DFT results

DFT-r2SCAN gives Cu6 S8 Ta1 V1 in P-4m2 a heat of formation of -0.72 eV per atom. DFT-HSE06 predicts that PbSnO3 (lead metastannate) in R3c has a theoretical band gap of 2.80 eV. Experiment gives PbSnO3 (Fd-3m) a band gap of 2.8 eV (powder, UV-vis diffuse reflectance). r2SCAN+U predicts that Cr2 O5 Si1 in C2/c has a largest atomic magnetic moment of 2.32 μB, a μ0M of 0.00 T and a ferromagnetic stabilization energy relative to the lowest competing magnetic order of -54 meV per magnetic atom. r2SCAN+U gives K2WF7 in C2221 a V/N of 19.0 Å³ per atom. DFT-r2SCAN predicts that KAuF6 (potassium hexafluoroaurate) in R-3m has a D_calc of 4.80 g/cm³, an energy relative to competing phases of 6 meV atom⁻¹ and a cohesive energy per atom of 2.88 eV per atom. the learned potential PET-MAD, at its own relaxed structure and not DFT's gives RhIn4 in Im-3m a volume V after geometry optimisation with a machine-learned force field of 23.95 Å³ per atom, a MLIP formation energy (MLIP-relaxed structures) of -0.229 eV per atom and a MLIP energy above competing phases (MLIP-relaxed structures) of 88 meV atom⁻¹. DFT-r2SCAN gives Cu5 Lu1 S4 in P21/m a D_calc of 6.21 g/cm³, an energy relative to competing phases of 60 meV atom⁻¹ and a cohesive energy per atom of 4.26 eV per atom. When Cu5 Lu1 S4 (hexagonal Cu5RTe4 type) is measured, the density is 5.6 g/cm³ (X-ray density). DFT-r2SCAN predicts that NaCuMoO4(OH) in Pnma has a heat of formation of -1.69 eV per atom. DFT-r2SCAN gives As1 Ca1 Li1 in P63/mmc a D_calc of 3.27 g/cm³, an energy relative to competing phases of 26 meV atom⁻¹ and a cohesive energy per atom of 3.38 eV per atom. DFT-r2SCAN gives Ag1 Na1 S1 in P4/nmm a V/N of 20.9 Å³ per atom. DFT-PBE gives Cl6 Mg1 Mn1 in R-3 a largest atomic magnetic moment of 2.70 μB, a μ0M of 0.00 T and a ferromagnetic stabilization energy relative to the lowest competing magnetic order of -2 meV per magnetic atom. PBEsol+U+V predicts that Ba1 Mn3 O4 in Pmn21 (element: Mn) has an average Hubbard interaction ⟨U⟩ by the linear-response (LR) method of 6.58 eV, a mean linear-response V (metal–ligand) of 1.05 eV and a d-state share of the valence band edge calculated with PBEsol+U+V of 26 %.